First-principles data

Q: What does derived from a Pourbaix diagram (r2SCAN, with tabulated energies of ions and oxides) give for Mo6PbSe6S2 in #1?
A: The highest energy above the Pourbaix hull per Mo atom at pH 0 for potentials from −0.2 to 0.2 V is 0.64 eV.

Q: What does derived from a Pourbaix diagram (r2SCAN, with tabulated energies of ions and oxides) give for Mo3HgTe3 in #176?
A: The highest energy above the Pourbaix hull per Mo atom at pH 0 for potentials from −0.2 to 0.2 V is 1.46 eV.

Q: What does derived from a Pourbaix diagram (r2SCAN, with tabulated energies of ions and oxides) give for Mo3TlTe3 in #176?
A: The highest energy above the Pourbaix hull per Mo atom at pH 0 for potentials from −0.2 to 0.2 V is 1.32 eV.